Computed values

Crystal, Space group, System, Functional, Magnetic moment per atom [μB/atom], lab value
GaMnInF6, "P312, No. 149", -1.5% isotropic strain within the (0001) plane, HSE06, 0.56, -
Pt3Co, "R-3m, No. 166", -, OFR2, 0.69, Co0.25Pt0.75 (Pm-3m): saturation moment per atom = 0.7 μB